First-principles data

[DFT (PBEsol)] In₄Bi₃Sb (space group P4̄3m, cubic): volume = 37.1 Å3/atom
[SevenNet-0 (machine-learned potential)] Sr₃Y₄O₉ (space group R3, rhombohedral): volume = 16.6 Å3/atom
[DFT (r2SCAN)] Mg2HgZnS4 (space group P3m1): volume = 22.7 Å3/atom
[DFT (PBEsol)] W₂Co₆Al₃Cu (space group I4mm, tetragonal): volume = 11.6 Å3/atom
[SevenNet-0 (machine-learned potential)] K2HfF4BrCl (space group Cm), at 1.5 GPa: volume = 21.0 Å3/atom
[hybrid DFT (HSE06)] Ca2SiSe5 (space group Cm): volume = 26.7 Å3/atom
[DFT (r2SCAN)] SrGe₄O₉ (space group C2, monoclinic): volume = 12.5 Å3/atom; vs experiment: SrGe4O9 (P321): volume = 12.60 Å³/atom (293 K, diffraction)
[SevenNet-0 (machine-learned potential)] Sc₆SiGeC₂ (space group Fm3̄m, cubic), -0.8% biaxial strain in the (001) plane: volume = 17.0 Å3/atom
[AM05] Mg₅GaSn (space group P4/mmm, tetragonal): volume = 22.0 Å3/atom
[r2SCAN+D3(BJ)] ZrSn₂S₂Se₄ (space group P3m1, trigonal), -2.4% uniaxial strain along [0001]: volume = 24.5 Å3/atom
[bond-order (force field)] ZnCd5Te6 (space group P31m): volume = 32.9 Å3/atom
[Hartree-Fock] CdZn₃O₄ (space group R3m, rhombohedral), -1.6% biaxial strain in the (11-20) plane: volume = 13.0 Å3/atom